At the r2SCAN level, cubic perovskite AgZnF3 shows a volume of 12.7 Å^3/atom. Measurements on it find a volume of 11.77 Å³/atom (diffraction).

At the HSE06 level, ZrTi3N2 [#74] shows a volume of 13.0 Å^3/atom.

At the SevenNet-0 (machine-learned potential) level, magnesium hexafluorotitanate (MgTiF6) [#12] shows a volume of 14.7 Å^3/atom.

At the PBEsol level, MoTa2VC2 [Pm] shows a volume of 12.6 Å^3/atom.

According to r2SCAN, Ga2B4N3P3 [C222] has a volume of 10.5 Å^3/atom.

According to PET-OMAD-S (machine-learned potential), MgGeAsP [#24] has a volume of 23.2 Å^3/atom.

At the HSE06 level, SrLaPd2P2 [#164] shows a volume of 21.5 Å^3/atom.

At the PBEsol level, manganese thiogallate (MnGa2S4) [#82] (+3% biaxial strain in the (001) plane) shows a volume of 21.5 Å^3/atom. In experiments on unstrained MnGa2S4 (C2/c), the volume is 20.77 Å³/atom (diffraction).

According to r2SCAN, NiAgO2 [#10] has a volume of 11.5 Å^3/atom. In the lab, NiAgO2 (R-3m) shows a volume of 11.45 Å³/atom (diffraction).

According to r2SCAN, Sr3BaS4 [#123] has a volume of 29.1 Å^3/atom.

According to PBEsol, Mg3Mn2HgS6 [#156] (remark: not the ground state) has a volume of 22.5 Å^3/atom.

According to r²SCAN+rVV10, Ba2Fe2Rh2SbAs3 [#5] has a volume of 21.2 Å^3/atom.